DFT results

As2SSe2 in No. 12 by PET-OMAD-S+D3(BJ) (machine-learned potential) (remark: without LO-TO splitting) → ω_max(Γ) 295 cm^-1
Ta2Ca3O8 in No. 12 by PET-OMat-S+D3(BJ) (machine-learned potential) (remark: without LO-TO splitting) → ω_max(Γ) 886 cm^-1
germanium monoselenide in No. 87 by r²SCAN+rVV10 (remark: without LO-TO splitting) → ω_max(Γ) 249 cm^-1; vs observed: GeSe (gamma, hexagonal layered, P63mc): highest zone-centre phonon = 269 cm⁻¹ (Raman spectroscopy)
In2CH2 in No. 164 by PET-MAD-S 1.6 (machine-learned potential) (remark: without LO-TO splitting) → ω_max(Γ) 1881 cm^-1
AgCaPO4 in No. 82 by DFT-PBEsol (remark: without LO-TO splitting) → ω_max(Γ) 985 cm^-1
Ni4AgNb in No. 216 by DFT-PBEsol (remark: without LO-TO splitting) → ω_max(Γ) 410 cm^-1
HInSe2 in No. 160 by DFT-PBEsol (remark: without LO-TO splitting) → ω_max(Γ) 1474 cm^-1
ZnCs2F5 in No. 123 by hybrid DFT (HSE06) (remark: without LO-TO splitting) → ω_max(Γ) 470 cm^-1
RhPdO2 in R-3m, -1% uniaxial strain along [11-20] by PET-OMat-S (machine-learned potential) (remark: without LO-TO splitting) → ω_max(Γ) 640 cm^-1; vs observed: unstrained RhPdO2 (delafossite, R-3m): highest zone-centre phonon = 664 cm⁻¹ (A1g, highest of Raman-active modes only, Raman scattering)
GaAgCd2Te4 in No. 121 by PET-OMAD-S (machine-learned potential) (remark: without LO-TO splitting) → ω_max(Γ) 195 cm^-1
SO2 in P212121, at 2 GPa by HSE06+D3(BJ) (remark: without LO-TO splitting) → ω_max(Γ) 1385 cm^-1; vs observed: SO2 (Aea2) at ambient pressure: highest zone-centre phonon = 1322 cm⁻¹ (infrared absorption)
2H-tungsten disulphide in No. 194 by rev-vdW-DF2 (remark: without LO-TO splitting) → ω_max(Γ) 430 cm^-1; vs observed: highest zone-centre phonon = 438 cm⁻¹ (at 300 K, by infrared reflectance, on a pressed pellet)
Ca6GeO8 in No. 225 by DFT-PBEsol (remark: without LO-TO splitting) → ω_max(Γ) 518 cm^-1
Al2MnCr3 in No. 99 by DFT-PBEsol (remark: without LO-TO splitting) → ω_max(Γ) 422 cm^-1
Ni10PtFe in No. 12 by DFT-PBEsol (remark: without LO-TO splitting) → ω_max(Γ) 299 cm^-1
dipotassium diselenide in No. 187 by DFT-PBEsol (remark: without LO-TO splitting) → ω_max(Γ) 226 cm^-1